Computed values

## trigonal Li$_{2}$InScO$_{4}$ (#164)
DFT-PBE results
volume: 13.2 Å³/atom

## trigonal Te
r²SCAN+D3(BJ) results
volume: 33.9 Å³/atom
expt.: volume 33.77 Å³/atom (diffraction)